DFT results

With r2SCAN+D3, we obtain for calomel (HgCl) a ΔEf of -0.74 eV atom⁻¹. Experimentally, it has a formation enthalpy of -265.22 kJ/mol for Hg2Cl2 (298 K).
With HSEsol, we obtain for 2H-MoSe₂ a ΔEf of -0.80 eV atom⁻¹. Measurements on it find a formation enthalpy of -234.2 kJ/mol (powder, 298.15 K, fluorine-combustion calorimetry).